Calculated properties

Task: estimate the r2SCAN result for ilmenite-type calcium metastannate (+2% biaxial strain parallel to (0001)).
Answer: unit-cell edge length a 5.612 Å, cell length c 15.04 Å, D_calc 5.021 g/cm^3, mean NN distance 2.123 Å, shortest O–X distance (X in the first shell) 2.075 Å and longest O–X distance (X = first-shell neighbor) 2.468 Å
When unstrained CaSnO3 (R-3) is measured, a = 5.487, c = 15.287 Å (diffraction). When unstrained CaSnO3 (perovskite type, Pnma) is measured, the density is 5.572 g/cm³ (X-ray cell volume).

Q: What does vdW-DF-C09 give for tetragonal VNi₂Ga (P4/mmm, tetragonal)?
A: The atomic volume is 12 Å³/atom.
In experiments on VNi2Ga (Fm-3m), the volume is 12.23 Å³/atom (diffraction).

Q: What does HSE06 give for rhombohedral CdHfAs₂ (R3̄m, rhombohedral)?
A: The calculated energy gap is 0.0 eV.

Task: estimate the PET-OMat-S (machine-learned potential) result for tetragonal Mg₆LaSc (P4/mmm, tetragonal).
Answer: atomic volume 25 Å³/atom

Task: estimate the GW (G₀W₀@r²SCAN) result for tetragonal ordered Sr₀.₅Ca₀.₅O (P4/mmm, tetragonal).
Answer: calculated minimum vertical band gap 5.521 eV

Q: What does HISS give for MoP4 (C2/m)?
A: The average DOS within approximately ±0.2 eV of the Fermi level is 0.153 states/eV per atom.

Q: What does PBEsol+D3(BJ)+SOC give for BaMgPH (P63mc) (-3% biaxial strain in the (0001) plane) (remark: without LO-TO splitting)?
A: The highest optical phonon frequency at Γ is 1195 cm^-1.

Task: estimate the PBEsol result for cubic IrRhZnGa (F4̄3m, cubic) (under biaxial strain of +3% in the (110) plane, other dimensions fixed) (remark: without LO-TO splitting).
Answer: highest optical phonon frequency at Γ 205 cm^-1